1. CaMg3O4 (Pmmm), point defect O_i×, 32-atom supercell: DFT (LDA) theoretical largest Eg near the Fermi energy 4.280 eV, theoretical energy of the lowest unoccupied state relative to the highest occupied state 4.280 eV
2. Cs2LiRhCl6 (P-3m1), Br substituting for Cl, 1 in 18: DFT-HSE06 theoretical largest Eg near the Fermi energy 3.506 eV, theoretical energy of the lowest unoccupied state relative to the highest occupied state 3.506 eV
3. RbNbCl6 (R-3m), point defect I_Cl, 1 in every 24 substituted: HLE17 theoretical largest Eg near the Fermi energy 1.565 eV, theoretical energy of the lowest unoccupied state relative to the highest occupied state 1.565 eV
4. V2SiO5 (I4_1/amd): DFT-r2SCAN theoretical largest Eg near the Fermi energy 0.216 eV, theoretical energy of the lowest unoccupied state relative to the highest occupied state 0.216 eV
5. ScTeI (P3m1), point defect Te_I×, 27-atom supercell: rVV10 theoretical largest Eg near the Fermi energy 1.017 eV, theoretical energy of the lowest unoccupied state relative to the highest occupied state 0.000 eV
6. CaY2ZrO6 (R3), Lu substituting for Y (site 2 of 2), 1 in 8: optB88-vdW theoretical largest Eg near the Fermi energy 4.616 eV, theoretical energy of the lowest unoccupied state relative to the highest occupied state 4.616 eV
7. SrLaPSe (R3m): MS0 theoretical largest Eg near the Fermi energy 1.463 eV, theoretical energy of the lowest unoccupied state relative to the highest occupied state 1.463 eV
8. corundum-type Ga2O3, point defect Se_Ga, 1 in every 16 substituted: DFT-HSE06 theoretical largest Eg near the Fermi energy 2.209 eV, theoretical energy of the lowest unoccupied state relative to the highest occupied state 2.209 eV, net magnetic moment of the simulation cell (spin only) 1 μB, maximum local spin moment 0.308 μB [measured: undoped Ga2O3 (α, corundum, R-3c): band gap = 5.1 eV]
9. Ag2HgSnS2Se2 (C2), Br substituting for S, 1 in 8: DFT-HSE06 theoretical largest Eg near the Fermi energy 0.440 eV, theoretical energy of the lowest unoccupied state relative to the highest occupied state 0.000 eV
10. Ba2LaFeO6 (Fm-3m), neutral O interstitial, 30-atom cell: DD-RSH-CAM (remark: not the ground state) theoretical largest Eg near the Fermi energy 1.419 eV, theoretical energy of the lowest unoccupied state relative to the highest occupied state 1.419 eV, net magnetic moment of the simulation cell (spin only) 9 μB, maximum local spin moment 3.602 μB
11. Ag2MnSnS4 (I-4), Pb substituting for Sn, 1 in 4: DFT-HSE06 theoretical largest Eg near the Fermi energy 1.424 eV, theoretical energy of the lowest unoccupied state relative to the highest occupied state 1.424 eV, net magnetic moment of the simulation cell (spin only) 0.000 μB, maximum local spin moment 4.456 μB [measured: undoped Ag2MnSnS4 (monoclinic): band gap = 2.0 eV]
12. gamma-Ni2SiO4, point defect Sc_Ni, 1 in every 16 substituted: BEEF-vdW theoretical largest Eg near the Fermi energy 1.049 eV, theoretical energy of the lowest unoccupied state relative to the highest occupied state 0.000 eV
13. Ba2La2ZnW2O12 (R-3), neutral La interstitial, 38-atom cell: DFT-HSE06 theoretical largest Eg near the Fermi energy 2.471 eV, theoretical energy of the lowest unoccupied state relative to the highest occupied state 1.129 eV, net magnetic moment of the simulation cell (spin only) 1 μB, maximum local spin moment 0.269 μB [measured: undoped Ba2La2ZnW2O12 (R-3): band gap = 3.75 eV (powder, diffuse reflectance)]
14. KAgF4 (I4/mcm): DFT-PBEsol (remark: doubtful) theoretical largest Eg near the Fermi energy 3.862 eV
15. KNa2Ag3P2 (R-3m), point defect Na_i×, 32-atom supercell: DFT-HSE06 theoretical largest Eg near the Fermi energy 1.077 eV, theoretical energy of the lowest unoccupied state relative to the highest occupied state 0.000 eV
16. ordered Y3Sc0.5Al0.5N4 (P2/m), point defect Sc_Y× (site 1 of 4), 32-atom supercell: DSH theoretical largest Eg near the Fermi energy 1.417 eV, theoretical energy of the lowest unoccupied state relative to the highest occupied state 1.417 eV
17. BeAs2 (C2/c), point defect Sb_As (site 2 of 5), 1 in every 16 substituted: DFT-HSE06 theoretical largest Eg near the Fermi energy 0.979 eV, theoretical energy of the lowest unoccupied state relative to the highest occupied state 0.979 eV
18. K3Cu3As2 (R-3m): DFT-HSE06 theoretical largest Eg near the Fermi energy 2.051 eV, theoretical energy of the lowest unoccupied state relative to the highest occupied state 2.051 eV
19. Bi3NbO7 (C222_1), point defect V_O× (site 3 of 5), 44-atom supercell: HISS (remark: doubtful) theoretical largest Eg near the Fermi energy 1.571 eV
20. Li2PtO3 (C2/m): DFT-r2SCAN theoretical largest Eg near the Fermi energy 2.412 eV, theoretical energy of the lowest unoccupied state relative to the highest occupied state 2.412 eV [measured: band gap = 2.3 eV (UV-visible reflectance)]
21. CsAlTe2 (C2/c): DFT-HSE06 theoretical largest Eg near the Fermi energy 2.824 eV, theoretical energy of the lowest unoccupied state relative to the highest occupied state 2.824 eV
22. Sr2CaPbS4 (P2/m), point defect V_S× (next to 1 Ca, 2 Pb and 3 Sr), 32-atom supercell: DFT (LDA) (remark: doubtful) theoretical largest Eg near the Fermi energy 1.232 eV
23. In5NP4 (I-4), Ge substituting for P, 1 in 16: DFT-HSE06 theoretical largest Eg near the Fermi energy 0.544 eV, theoretical energy of the lowest unoccupied state relative to the highest occupied state 0.000 eV
24. ilmenite-type ZnGeO3, point defect Se_Ge, 1 in every 8 substituted: DFT (LDA) theoretical largest Eg near the Fermi energy 1.811 eV, theoretical energy of the lowest unoccupied state relative to the highest occupied state 1.811 eV
25. wurtzite MgTe (P6_3mc): DFT-HSE06 theoretical largest Eg near the Fermi energy 3.306 eV, theoretical energy of the lowest unoccupied state relative to the highest occupied state 3.306 eV [measured: band gap = 3.49 eV (β, wurtzite, direct)]
26. Mg2Cd4ZnSe7 (R3m), point defect V_Mg× (site 1 of 2), 42-atom supercell: DFT-HSE06 theoretical largest Eg near the Fermi energy 1.486 eV, theoretical energy of the lowest unoccupied state relative to the highest occupied state 0.000 eV, net magnetic moment of the simulation cell (spin only) 2 μB, maximum local spin moment 0.418 μB
27. Cd3Zn3S2Se4 (P3m1): DFT-HSE06 theoretical largest Eg near the Fermi energy 1.777 eV, theoretical energy of the lowest unoccupied state relative to the highest occupied state 1.777 eV
28. škáchaite (CaCoC2O6): MVS (remark: doubtful) theoretical largest Eg near the Fermi energy 1.172 eV
29. Ta2Cr2O11 (R-3m), S substituting for O (site 3 of 3), 1 in 22: DFT-r2SCAN theoretical largest Eg near the Fermi energy 1.295 eV, theoretical energy of the lowest unoccupied state relative to the highest occupied state 1.295 eV
30. NiSe2O5 (C2/c), neutral O vacancy (site 2 of 3), 32-atom cell: DFT-HSE06 theoretical largest Eg near the Fermi energy 2.720 eV, theoretical energy of the lowest unoccupied state relative to the highest occupied state 2.720 eV, net magnetic moment of the simulation cell (spin only) 0.000 μB, maximum local spin moment 1.774 μB
31. Mg2ZnO3 (P4_2/mmc), point defect Hg_Zn, 1 in every 8 substituted: DFT-HSE06 theoretical largest Eg near the Fermi energy 3.401 eV, theoretical energy of the lowest unoccupied state relative to the highest occupied state 3.401 eV
32. Ba2AlTaO6 (R-3m): WC theoretical largest Eg near the Fermi energy 3.189 eV, theoretical energy of the lowest unoccupied state relative to the highest occupied state 3.189 eV